First-principles data

Q: What does HSE06 give for the monoclinic CoMnS$_3$(100) surface [P2$_1$/m] (t$_{film}$ = 11.3 Å)?
A: The calculated bandgap is 0.0 eV.

Q: What does r2SCAN give for the monoclinic Tl$_5$BiSe$_4$(010) surface [C2/m] (t$_{film}$ = 8.6 Å)?
A: The calculated bandgap is 1.3 eV.

In experiments on CsSnCl3 (P21/c), the optical gap is 3.33 eV (at room temperature, by UV-visible absorption spectroscopy, on a powder).
Q: What does PBEsol give for the monoclinic CsSnCl$_3$(001) surface (t$_{film}$ = 15.3 Å)?
A: The calculated bandgap is 2.6 eV.

Task: estimate the optPBE-vdW result for a film with its surfaces parallel to the (101) planes of Fe$_8$N (around 8 angstroms thick, outermost iron swapped out for cobalt).
Answer: calculated bandgap 0.0 eV

Q: What does PBEsol give for the tetragonal Ti$_5$AuIn$_4$(101) surface [P4/mmm] (t$_{film}$ = 11.7 Å)?
A: The calculated bandgap is 0.0 eV.

Task: estimate the HSE12 result for the (100) surface of RhPd4Ni4 [I4/mmm] (7.9 Å film).
Answer: calculated bandgap 0.0 eV

Q: What does HSEsol give for rhombohedral Ta$_3$W$_3$Mo [R3m]?
A: The calculated bandgap is 0.0 eV.

Q: What does rev-vdW-DF2 give for Y2STe2 [R3m]?
A: The calculated bandgap is 1.2 eV.

Q: What does WC give for the tetragonal ZnAl$_3$(110) surface [P4/mmm] (t$_{film}$ = 10.0 Å)?
A: The calculated bandgap is 0.0 eV.

Task: estimate the HSE06 result for the tetragonal Ni$_5$Ga$_2$Sb(100) surface [I4/mmm] (t$_{film}$ = 9.3 Å).
Answer: calculated bandgap 0.0 eV

Task: estimate the PBEsol result for Mo2WNi3P3 [Amm2].
Answer: calculated bandgap 0.0 eV

Q: What does PBEsol give for the rhombohedral InGaF$_6$(11$\bar{2}$0) surface [R$\bar{3}$] (t$_{film}$ = 5.2 Å)?
A: The calculated bandgap is 3.9 eV.